Calculated properties

SrZrO3 (P4/mbm) was studied in PBE0@PBE, where its calculated E_g^dir equals 6.078 eV.
K2NaAs (P63/mmc) was studied in LAK, where its calculated E_g^dir equals 0.858 eV.
GeTiO4 (Cmmm) was studied in DFT-HSE06, where its calculated E_g^dir equals 2.825 eV.
Within SCAN, zinc-blende BeS is found to have a calculated E_g^dir of 6.267 eV.
Within GW (G0W0 from PBE), cubic Rb2Se is found to have a calculated E_g^dir of 3.608 eV.
Within DFT-r2SCAN, ZnBi2O6 (Pmn21) (-1.2% uniaxial strain along [010]) is found to have a calculated E_g^dir of 0.164 eV. Measurements on ZnBi2O6 (P42/mnm) find a band gap of 1.8 eV (approximate, n-type conducting).
CdZnSnO4 (Imma) (-1.5% uniaxial strain along [100]) was studied in HSE06@PBE, where its calculated E_g^dir equals 2.072 eV.
AgBF4 (Cmcm) was studied in DFT-PBE, where its calculated E_g^dir equals 3.248 eV.
Sr2ScNbO6 (I4/m) (+3% uniaxial strain along [100]) was studied in r2SCANh, where its calculated E_g^dir equals 4.222 eV.
Within GW (G0W0 from PBE), WMo3S5Se3 (Pm) is found to have a calculated E_g^dir of 1.530 eV.
NaH (Fm-3m) (-1% biaxial strain in the (001) plane) was studied in HSE06@PBE, where its calculated E_g^dir equals 5.849 eV.
Within DFT-HSE06, Hf2SSe3 (P3m1) (+2% biaxial strain in the (0001) plane, other dimensions held) is found to have a calculated E_g^dir of 2.101 eV. In experiments on unstrained Hf2SSe3 (alloy, P-3m1), the band gap is 1.35 eV (300 K, optical absorption edge).
Sn2GeSi3N8 (C2) (+1.6% biaxial strain in the (001) plane) was studied in HSE06@PBE, where its calculated E_g^dir equals 2.988 eV.
Within MS2, beta-Mg2Si is found to have a calculated E_g^dir of 2.436 eV. As measured, it has a smallest direct gap of 2.17 eV.
PbGeO3 (Cm) (+2% uniaxial strain along [100], other dimensions held) was studied in DFT-PBE, where its calculated E_g^dir equals 1.134 eV.
CdHgSe2 (P-4m2) (at 2 GPa) was studied in B3LYP, where its calculated E_g^dir equals 1.091 eV.
La4S5O (Cm) (-2.4% biaxial strain in the (001) plane) was studied in HSE06@PBE, where its calculated E_g^dir equals 3.488 eV.
Hf2ZrSiO8 (Amm2) was studied in DFT-PBEsol, where its calculated E_g^dir equals 3.572 eV.
YAlO3 (R32) was studied in HSE06@PBE, where its calculated E_g^dir equals 6.014 eV.
β-BiI (C2/m) (+0.5% biaxial strain in the (100) plane) was studied in HSE06@PBE, where its calculated E_g^dir equals 1.066 eV. In the lab, BiI (C2/m) shows a band gap of 0.12 eV (at 316 K, by angle-resolved photoemission, on a single crystal).
cubic perovskite BaTiO3 was studied in GW (G0W0 from PBE), where its calculated E_g^dir equals 3.296 eV. In experiments on BaTiO3 (Pm-3m), the band gap is 3.41 eV (thermal gap from high-temperature equilibrium conductivity (above 600 C), conductivity minimum vs PO2).
HfCl4 (P2/c) was studied in optB88-vdW, where its calculated E_g^dir equals 3.945 eV.
Within GLLB-SC, WMoS4 (P-6m2) is found to have a calculated E_g^dir of 1.821 eV. Experimentally, WMoS4 (alloy, P63/mmc) has a smallest direct gap of 1.92 eV (80 K, reflectance).
Within DFT-PBE, RbAgGeF6 (P3m1) is found to have a calculated E_g^dir of 2.982 eV.